Task: estimate the GGA-PBE result for In₂S₂Te [C2].
Answer: avg. distance from Te to its 4 NNs 2.941 Å

Q: What does EAM (force field) give for Al₃Co [R3̄m]?
A: The bulk modulus B0 is 79 GPa.

Q: What does revTPSS give for the Hᵢ× defect in rocksalt scandium nitride [Fm3̄m] (Sc-rich environment, 32 atoms per supercell) (remark: doubtful: it includes the strain energy of another functional's geometry)?
A: The formation enthalpy is 1.19 eV.

Task: estimate the GGA-PBE result for a (001) film of Na2CuInP2 (about 7 Å thick, with Li for the outermost Na).
Answer: computed smallest direct gap 0.714 eV

Q: What does GGA-PBE give for a neutral Y vacancy in YScB2O6 [R-3] (40-atom cell)?
A: The avg. 1NN radial relaxation around the defect (+ outward, − inward) is 0.153 Å and the maximum host-atom displacement is 0.156 Å.

Q: What does GGA-PBE give for CSi₇ [P3m1]?
A: The computed energy gap is 0.00 eV.

Task: estimate the GGA-PBE result for the V_Si× defect in Ge₃Si [P6₃mc] (Ge-rich environment, 32 atoms per supercell) (remark: doubtful).
Answer: formation enthalpy 2.15 eV

Task: estimate the PET-OMat-S (machine-learned potential) result for a (110)-oriented mercury telluride surface [F4̄3m] (11.5 Å thick).
Answer: surface energy per unit area 0.10 J/m2

Q: What does GGA-PBE give for a (001)-oriented lithium aluminate surface [P4₁2₁2] (9.4 Å thick) (remark: doubtful: it includes the strain energy of another functional's geometry)?
A: The surface energy per unit area is 1.61 J/m2.

Task: estimate the GGA-PBE result for monoclinic lithium zirconate [C2/c] (remark: doubtful).
Answer: hole conductivity effective mass (directional harmonic mean) 1.492 mₑ

Task: estimate the GGA-PBE result for a (110)-oriented niobium carbide surface [F4̄3m] (8.5 Å thick).
Answer: work function φ 3.93 eV
Measurements on NbC (Fm-3m) find a work function of 3.8 eV.

Q: What does PW91 give for a (101̄0)-oriented MoWSi₂ surface [P3̄m1] (8.1 Å thick)?
A: The work function φ is 4.76 eV.

Task: estimate the GGA-PBE result for the As_S defect (next to 3 Cd and 1 Zn) in ZnCd₃SeS₃ [Pmm2] (1 out of 12).
Answer: substitutional energy 2.25 eV

Task: estimate the GGA-PBEsol result for a slab model of the (0001) surface of titanium (about 12 Å thick, with tantalum in place of the outermost titanium).
Answer: work function φ 5.00 eV

Task: estimate the GGA-PBE result for a neutral Sn vacancy (site 1 of 2) in SnGeSiN4 [Pm] (28-atom cell, from the pure elements).
Answer: formation enthalpy 7.54 eV

Q: What does RPBE give for the V_O× defect (next to 2 Ti) in TiHfPb₂O₆ [Pm] (30-atom simulation cell)?
A: The computed largest energy gap near the Fermi level is 1.398 eV and the computed HOMO-LUMO gap is 0.917 eV.

Task: estimate the GGA-PBE result for orthorhombic dicobalt silicide.
Answer: lattice constant a 4.878 Å, unit cell dimension b 3.711 Å, c-axis lattice parameter 7.037 Å, density 7.610 g cm⁻³, mean nearest-neighbor separation 2.304 Å and separation of the closest pair of atoms 2.290 Å
As measured, it has a = 4.918, b = 3.738, c = 7.109 Å (diffraction, on the paper's own axes) and a density of 7.42 g/cm³ (α (orthorhombic)).

Task: estimate the HSE06@PBE result for a (010)-oriented Ga₃P₂As surface [Imm2] (17.5 Å thick).
Answer: conduction band minimum below the vacuum level 4.01 eV

Q: What does PBE+D4 give for the (100) surface of CaMgH4 [P21/m] (5.8 Å film)?
A: The computed smallest direct gap is 3.236 eV.

Q: What does GGA-PBE give for zinc sulfate [I4̄]?
A: The computed smallest direct gap is 4.971 eV.

Q: What does GGA-PBEsol give for the (110) surface of BN [F-43m] (12.7 Å film)?
A: The surface energy per unit area is 3.20 J/m2.

Task: estimate the GGA-PBE result for a (010)-oriented BiYbSb surface [Amm2] (6.9 Å thick).
Answer: surface energy per unit area 0.68 J/m2

Task: estimate the GGA-PBE result for a (001)-oriented Mo₂W surface [Fmmm] (20.0 Å thick).
Answer: D(E) averaged from about 0.2 eV below to about 0.2 eV above EF 0.716 states/eV per atom

Q: What does HSE06@PBE give for a (100)-oriented AlGa₂Sb₃ surface [I4̄m2] (8.8 Å thick)?
A: The computed smallest direct gap is 1.212 eV.

Task: estimate the GFN1-xTB (tight binding) result for zincblende SiGe.
Answer: longitudinal sound speed in the polycrystalline material 5.967 km s⁻¹, isotropic aggregate VS 3.294 km s⁻¹ and Debye temperature from elastic constants 383.5 K

Task: estimate the GGA-PBEsol result for the Se_Sb defect (site 3 of 5) in AlGa₄Sb₅ [Cm] (1 out of 15) (remark: doubtful).
Answer: substitutional energy -0.12 eV

Task: estimate the DFT-LDA result for the (010) surface of Sn2Sb2Se5 [Cm] (11.8 Å film).
Answer: ionization potential 4.99 eV

Task: estimate the GGA-PBE result for a (110)-oriented MgSr surface [Pm3̄m] (8.9 Å thick).
Answer: surface energy per unit area 0.50 J/m2

Task: estimate the r²SCAN result for the V_Nb× defect (site 1 of 2) in PtIrMo₄Nb₂ [Pm] (32-atom simulation cell).
Answer: D(E) averaged from about 0.4 eV below to about 0.4 eV above EF 0.918 states/eV per atom

Q: What does GGA-PBE give for the Gd_Y× defect in YGdSb₂ [R3̄m] (28-atom simulation cell)?
A: The D(E) averaged from about 0.4 eV below to about 0.4 eV above EF is 0.356 states/eV per atom, the spin polarization near EF is -47.13 %, the net spin magnetic moment per cell is 55.94 Bohr magnetons and the largest local magnetic moment (spin contribution) is 6.958 Bohr magnetons.

Q: What does GGA-PBEsol give for a (112̄0)-oriented NiCo₂Si₆ surface [P3̄m1] (3.8 Å thick)?
A: The work function φ is 4.77 eV.

Task: estimate the PBEsol+D3(BJ) result for a (112̄0)-oriented ZnSiCS surface [R3m] (6.6 Å thick).
Answer: ionization potential 4.88 eV